| Compound | Space group | System | experimental value | Theory | Remark | Result |
|---|---|---|---|---|---|---|
| TaO2F | Imma | - | TaO2F (Pm-3m): optical gap 4.1 eV (powder, diffuse reflectance) | HSE06 | - | theoretical smallest direct gap 4.126 eV |
| K$_{3}$La$_{3}$S$_{3}$Te$_{2}$Se | No. 8 | - | - | PBEsol | - | theoretical band gap 1.85 eV |
| HfSiC$_{2}$ | No. 186 | - | - | PET-OMAD-S (machine-learned potential) | - | bulk modulus 168 GPa |
| AgSbO3 | C2/m | - | - | SevenNet-0 (machine-learned potential) | - | formation energy -1.05 eV per atom |
| K$_{2}$MgGeSe$_{2}$S$_{2}$ | No. 5 | - | - | PBEsol | - | mean electron effective mass 0.58 electron masses |
| Hf2GeS4Se2 | Cm | -0.5% uniaxial strain along [010] | - | r²SCAN+D3(BJ) | - | energy relative to the unstrained cell 0.244 meV/atom; uniaxial stress, positive in tension -0.674 GPa |
| InGeSb | Cm | - | - | PBEsol | without LO-TO splitting | highest zone-center phonon frequency 109 cm⁻¹ |
| LaCuAl$_{3}$ | No. 42 | - | - | PBEsol+SOC | - | theoretical band gap 0.00 eV |
| SrCaPb$_{2}$TeSe$_{3}$ | No. 6 | - | - | PBEsol | - | transverse speed of sound in a polycrystal 2.046 km/s; elastic Debye temperature 218.9 K |
| GaAlTe$_{3}$ | No. 155 | - | - | r2SCAN | - | density of states within about 0.2 eV of the Fermi level 0.099 states/eV per atom; shear modulus (Hill average) 18.52 GPa; Young's modulus (Hill average) 49.99 GPa; elastic constant C11 88.93 GPa; elastic constant C12 47.97 GPa; elastic constant C13 31.99 GPa |
| NbAs | P4/nmm | on the lattice of HfAs | - | AM05 | - | density of states within about 0.2 eV of the Fermi level 0.777 states/eV per atom; mean Fermi velocity 4.213 10⁵ m/s |
| 27R-silicon carbide | - | under uniaxial strain of +3% in the [1$\bar{1}$00] direction | unstrained SiC (27-layer polytype, R3m): volume 10.34 Å³/atom (diffraction) | MEAM (force field) | - | volume 10.5 Å³ per atom |
| Sc3Al2N5 | R-3m | +3% biaxial strain in the (0001) plane | - | HSE06 | - | theoretical smallest direct gap 2.954 eV; energy relative to the unstrained cell 30.82 meV/atom; mean in-plane stress, positive in tension 15.54 GPa |
| CdZnIn$_{4}$O$_{8}$ | No. 160 | +1.6% biaxial strain parallel to (0001) | - | AM05 | - | theoretical band gap 0.44 eV |
| Be$_{2}$Sn$_{2}$PAs$_{3}$ | No. 5 | -1.5% biaxial strain parallel to (001) | - | r2SCAN | - | lowest optical phonon at the zone centre (negative if imaginary) 86.55 cm⁻¹ |
| PoO2 | Fm-3m | - | - | r2SCAN | - | theoretical band gap 1.95 eV |